DFT results

PtAu (P4/mmm), (110) surface, 8.0 Å film by GGA-PBE (remark: doubtful: the k-mesh, or the interpolation on it, may be too coarse) -> DOS near E_F (about ±0.2 eV) 0.860 states/eV per atom
α-SnSe, 2D slab, 1L by GGA-PBE -> ionization energy 4.28 eV [measured: SnSe (orthorhombic (GeS-type, Pnma)): ionisation energy = 4.92 eV ((100) face, XPS secondary cut-off)]
Pb3SSeTe (P3m1), (11-20) surface, 6.4 Å film by HSE06@PBE -> ionization energy 4.68 eV
CuAg7O4 (R-3m) by GGA-PBE -> calculated HOMO-LUMO gap 0.040 eV
chalcopyrite CuGaTe2 by SevenNet-0+D3(BJ) (machine-learned potential) -> average volume per atom 26.8 Å3/atom
diamond cubic Si (Fd-3m), point defect P_{Si}, substituted fraction x = 1/32 by GGA-PBE -> substitution energy E_sub 0.24 eV
Ga3NAs2 (P3m1), (11-20) surface plane, 3.7 Å slab by DFT-LDA -> mean NN distance 2.110 angstrom, slab thickness between the outermost nuclei 2.780 angstrom, separation of the closest pair of atoms 1.853 angstrom
Ti2Ru3RhAl2 (P4/mmm), point defect Pd_{Rh}, substituted fraction x = 1/4 by GGA-PBEsol -> substitution energy E_sub 0.49 eV
Y2Al3GaN6 (P1) by PET-OMat-S (machine-learned potential) -> S-wave velocity of the polycrystalline material 4.104 km/s, Debye temperature from elastic wave velocities 582.5 K
CrFeB2 (Pmc21), (0 1 0) surface plane, 8.1 Å slab by GGA-PBEsol -> calculated energy band gap 0.00 eV
InGaS3 (Cm), (010) surface, 7.6 Å film by HSE06@PBE -> calculated min. direct gap 2.620 eV [measured: bulk InGaS3 (P61): band gap = 2.73 eV (imaging spectroscopic ellipsometry)]
SnPt2S3Se3 (Cm) by HSE06@PBE -> calculated energy band gap 0.52 eV
Sm-type Li, neutral point defect V_{Li} (site 1 of 2), 48-atom supercell by rSCAN -> DOS near E_F (about ±0.4 eV) 0.435 states/eV per atom
As2Sb2Se3Te3 (P-1) by r²SCAN+D3(BJ) -> average volume per atom 27.9 Å3/atom
Ga3Te2Se, 2D slab by revPBE -> ionization energy 5.03 eV
GaAl2As3 (P3m1), +1% biaxial strain in the (0001) plane ({111} of the parent cubic lattice) by GGA-PBEsol -> a-axis length 4.050 angstrom, unit cell dimension c 9.766 angstrom
GaAlSe3 (Cc) by RPBE+D3 -> average volume per atom 25.2 Å3/atom
fluorite-type Al2Cu (Fm-3m), neutral Al-on-Cu antisite, 24-atom cell, Al-rich by PET-MAD-S 1.6 (machine-learned potential) -> defect formation energy 0.31 eV
ordered CaTe0.5Se0.5 (P4/mmm) by GGA-PBEsol -> bulk modulus K 45 GPa
RuCoGaAl (P4mm) by SevenNet-0 (machine-learned potential) -> average volume per atom 12.8 Å3/atom
Cs2SiCl5F (I4mm) by r²SCAN -> calculated energy band gap 4.32 eV
GaAl5N4As2 (P3m1), neutral point defect V_{N} (site 3 of 4), 36-atom supercell by GGA-PBE -> DOS near E_F (about ±0.4 eV) 0.159 states/eV per atom
Bi4Se4IBr3 (Pm) by GGA-PBEsol (remark: doubtful: the cell and its end members may not have kept one structure) -> ΔH_mix relative to BiSeI (Pnma) and BiSeBr (Pnma) 2.628 meV/atom
rock-salt LiCl, (1 1 0) surface plane, 10.7 Å slab by GGA-PBEsol -> mean NN distance 2.409 angstrom, slab thickness between the outermost nuclei 9.038 angstrom, separation of the closest pair of atoms 2.348 angstrom
ScTaC2 (R-3m) by PET-MAD-S 1.6 (machine-learned potential) (remark: without LO-TO splitting) -> highest phonon wavenumber at q = 0 (without LO–TO splitting) 696 1/cm
YCuAs2 (P4/nmm), point defect Sn_{As} (4-fold site), substituted fraction x = 1/16 by GGA-PBE -> DOS near E_F (about ±0.4 eV) 0.285 states/eV per atom
thenardite (Na2SO4) (Fddd), (001) surface, 12.5 Å film by MACE-MPA-0 (machine-learned potential) -> specific surface energy 0.34 J m⁻²
YN (P63/mmc) by r²SCAN -> a-axis length 4.019 angstrom, unit cell dimension c 4.905 angstrom
IrPt, (010) film, about 8 Å thick, with Ni for the outermost Ir by GGA-PBE -> net spin moment 0.10 μ_B/atom
β-KBiS2, (10-10) surface plane, 10.8 Å slab by GGA-PBE -> work function 4.44 eV
BiSbS2I2 (Pmn21), 2D slab, 2-layer-thick film by PBE+D3 -> EA 4.20 eV
ordered GaP0.2As0.8 (Cm), neutral point defect V_{As} (site 4 of 4), 30-atom supercell by HSE -> total spin magnetic moment of the cell 1 μB, maximum local spin moment 0.136 μB